First-principles data

compound & symmetry & case & functional & remark & result & experiment \\
\hline
InGa$_{3}$As$_{4}$ & Cm & - & PET-MAD-S 1.6 (machine-learned potential) & - & volume 24.2 Å³/atom & - \\
A-type Y2O3 & P-3m1 & (0001) surface, 17.4 Å film & LDA & - & ionization potential 6.65 eV & - \\
Hf2SSeTe2 & Pm & ultrathin sheet, 1 layer & rev-vdW-DF2 & doubtful: it includes the strain energy of another functional's geometry & formation energy -1.10 eV/atom & - \\
MgH$_{2}$O$_{2}$ & - & Cd at the Mg position in a sheet, 1 of 7 replaced & GGA-PBEsol & - & ionization potential 4.21 eV & - \\
fluorite-type CoSi$_{2}$(1 1 1) slab & - & 9.2 Å thick & AM05 & - & work function 5.16 eV & CoSi2 (Fm-3m): work function 4.4 eV \\
zincblende GaAs(1 1 0) slab & - & 10.2 Å thick & optB88-vdW & - & calculated band gap 0.79 eV & bulk GaAs (cubic, F-43m): band gap 1.42 eV (direct) \\
CsNiCl3-type CsCdBr$_{3}$ & - & - & PBEsol+D3 & - & calculated band gap 2.88 eV & optical gap 4.1 eV (experimental value quoted from earlier work) \\
β-Ga$_{2}$O$_{3}$(1 0 0) slab & C2/m & 11.9 Å thick & GGA-PBEsol & - & surface energy 0.59 J/m2 & - \\
Cu2Al3 & P-3m1 & (0001) surface, 5.0 Å film & LDA & doubtful: it includes the strain energy of another functional's geometry & surface energy 1.36 J/m2 & - \\
Rh$_{5}$PtB$_{6}$ & R32 & neutral Rh vacancy (site 2 of 2), 24-atom simulation cell & GGA-PBE & - & density of states within about 0.4 eV of the Fermi level 0.291 states/eV per atom & - \\
NaBiS$_{2}$ & R-3m & - & HSE06+D3(BJ) & - & calculated widest gap near the Fermi level 2.266 eV; calculated gap between filled and empty levels 2.266 eV & NaBiS2 (alloy, Fm-3m): band gap 1.4 eV (nanostructure, optical absorption) \\
AlGaN$_{2}$ & P3m1 & - & PET-MAD-S 1.6 (machine-learned potential) & - & volume 10.9 Å³/atom & - \\
MgZnSiO$_{4}$ & Imma & - & PBE+D3 & - & calculated widest gap near the Fermi level 3.238 eV; calculated gap between filled and empty levels 3.238 eV & - \\
AgCrSe$_{2}$ & R3m & - & GGA-PBE & - & largest spin moment on one atom 2.982 μB & ordered moment 2.53 μB (hexagonal delafossite-type, polar R3m, for Cr, 1.5 K, neutron powder diffraction) \\
AlBN2 & Cm & (010) surface, 6.7 Å film & HSE06@PBE & - & calculated smallest direct gap 3.376 eV & - \\
Ta$_{2}$NbN$_{3}$(10-10) slab & P-62m & 13.3 Å thick & PET-OMAD-S (machine-learned potential) & - & surface energy 3.14 J/m2 & - \\
MgCdS$_{2}$(11-20) slab & P3m1 & 12.2 Å thick & r²SCAN & - & surface energy 0.53 J/m2 & - \\
NaLiNb$_{2}$O$_{6}$ & R3 & - & GGA-PBEsol & - & elastic constant C44 23.04 GPa; Poisson's ratio (Hill average) 0.300; longitudinal speed of sound in a polycrystal 5.569 km/s; transverse speed of sound in a polycrystal 2.977 km/s; elastic Debye temperature 433.5 K & - \\
GaAl$_{4}$P$_{5}$(1 0 0) slab & Imm2 & 3.9 Å thick & GGA-PBEsol & - & ionization potential 5.95 eV & - \\
Mg$_{6}$ZnO$_{7}$ & C2/m & neutral antisite Zn on the Mg sublattice (site 2 of 3), 42-atom simulation cell & r²SCAN & - & calculated widest gap near the Fermi level 4.288 eV; calculated gap between filled and empty levels 4.288 eV & - \\
Sc$_{2}$AlBP$_{4}$ & Cm & - & GGA-PBEsol & - & density 2.796 g/cm³; mean distance to the nearest neighbour 2.212 Å; lattice constant a 13.05 Å; lattice constant b 3.644 Å; lattice constant c 7.486 Å; β of the conventional cell 122.9 ° & - \\
Sn$_{3}$S$_{5}$Se & - & I at the S position (site 1 of 2) in a sheet, 20% I doping & GGA-PBE & - & lattice constant a 6.632 Å; height between the outermost atoms 3.643 Å; mean distance from the doped site to its 3 nearest neighbours 3.122 Å; change in area per atom 5.646 % & - \\
In2Al3Sb5 & P1 & neutral Al vacancy (site 3 of 3), 30-atom cell & LDA & doubtful & net spin moment of the cell 0.000 μB; largest spin moment on one atom 0.000 μB & - \\
BP & - & S at the P position in a sheet, 1 of 16 replaced & HSEsol & doubtful & net spin moment of the cell 1 μB & - \\
GeBiSbTe4 & - & neutral Te vacancy (next to 3 Bi and 3 Ge) in a sheet, 28-atom cell, from the pure elements & GGA-PBEsol & doubtful: it includes the strain energy of another functional's geometry & formation energy 2.07 eV & - \\
Al4S2SeTe & P3m1 & Sn-for-Al substitution (SnAl) (site 3 of 4), 1 in 16 & PBE+rVV10L & doubtful & net spin moment of the cell 0.001 μB; largest spin moment on one atom 0.000 μB & - \\
Ag$_{3}$Pt(1 1 1) slab & Pm-3m & 4.6 Å thick & r²SCAN & - & work function 4.87 eV & - \\
In4GaSb5 & Imm2 & (100) surface, 4.6 Å film & GGA-PBEsol & - & ionization potential 4.82 eV & - \\
B2 ScAg & Pm-3m & (110) surface, 7.2 Å film & GGA-PBEsol & - & mean distance to the nearest neighbour 2.855 Å; distance between the film's outermost nuclei 4.759 Å; shortest distance between two atoms 2.791 Å & - \\
InGaSSe & P3m1 & - & LDA & - & calculated smallest direct gap 0.382 eV & - \\
IrPd$_{3}$(10-10) slab & P-3m1 & 9.4 Å thick & GGA-PBEsol & - & density of states within about 0.2 eV of the Fermi level 1.676 states/eV per atom & - \\
NaNbS$_{2}$ & P6$_{3}$/mmc & - & r²SCAN & - & lattice constant a 3.413 Å; lattice constant c 14.12 Å & a = 3.366, c = 14.52 Å (diffraction) \\